| formula | symmetry | system | method | remark | result | lab value |
|---|---|---|---|---|---|---|
| A15 Nb3Pb | Pm-3n, #223 | - | HSE06 | - | a 5.327 angstrom | a = 5.27 Å (Cr3Si type) |
| cubic GaV4S8 | - | - | r²SCAN+D3 | - | bulk modulus K 87 GPa | bulk modulus 116.3 GPa (single crystal, 295 K, single-crystal synchrotron X-ray diffraction in a diamond anvil cell) |
| Ni3TeO6 | R3 | - | HSEsol | - | Ni spin moment 1.70 Bohr magnetons | ordered moment 1.93 μB (for Ni, taken as equal on the three Ni sites, at 1.5 K, by neutron diffraction, on a powder) |
| Ba4Ge3S9Cl2 | P6_3, #173 | - | vdW-DF-cx | - | formation energy from the elements -1.48 eV/atom | - |
| strontium tantalum gallium silicate | P321, #150 | - | BLYP | - | formation energy from the elements -2.76 eV/atom | - |
| Ce3Pd3Bi4 | I-43d | - | vdW-DF2 | - | a 10.494 angstrom | a = 10.058 Å (cubic Y3Sb4Au3 type, XRD) |
| KAsSe2 | Cc | on the r2SCAN+rVV10 structure | an optimally tuned hybrid with spin-orbit coupling | - | calculated Eg^dir 3.02 eV | - |
| hcp Cd | P63/mmc | - | r2SCAN | - | longitudinal sound velocity 3.05 km/s; speed of sound (shear) 1.66 km/s; Debye temperature TD 186 K | longitudinal speed of sound 2.78 km/s (plate (bulk) velocity), transverse speed of sound 1.5 km/s (polycrystal, 293 K), Debye temperature 168 K (from elastic constants) |
| O3-lithium cobaltate | - | - | r²SCAN+D3 | without LO-TO splitting | highest optical phonon frequency at Γ 616 cm^-1 | highest zone-centre phonon 595 cm⁻¹ (rhombohedral layered, Raman spectroscopy) |
| Sr4V2O4(Se2O5)(SeO3)4 | Fdd2, #43 | - | PBE+U | - | cell volume per atom 16.1 Å³/atom | volume 14.90 Å³/atom (296 K, diffraction) |
| YAP (yttrium monoaluminate) | - | - | LDA | - | high-frequency dielectric constant 4.13 | electronic permittivity 3.677 (orthorhombic distorted perovskite (Pbnm), single crystal, along a, 300 K, spectroscopic ellipsometry) |
| low-temperature germanium(IV) sulfide | Fdd2, #43 | - | r²SCANh | - | calculated Eg^dir 3.60 eV | - |
| PbCl2-type thorium(IV) sulfide | - | - | r²SCAN-L | - | a 7.281 angstrom; cell length b 4.296 angstrom; lattice constant c 8.656 angstrom | a = 7.267, b = 4.273, c = 8.615 Å (diffraction, on the paper's own axes) |
| CuNb3O8 | P21/c | on the r2SCAN structure | an optimally tuned hybrid with spin-orbit coupling | - | calculated Eg^dir 2.05 eV | smallest direct gap 1.45 eV (powder, optical absorption edge) |
| Ag3CuS2 | I4_1/amd, #141 | - | PBE0 | - | cell volume per atom 19.2 Å³/atom | volume 18.41 Å³/atom (diffraction) |
| La2ZrS5 | Pnma, #62 | r²SCAN-relaxed geometry | PBE0 | - | calculated band gap Eg 2.55 eV | - |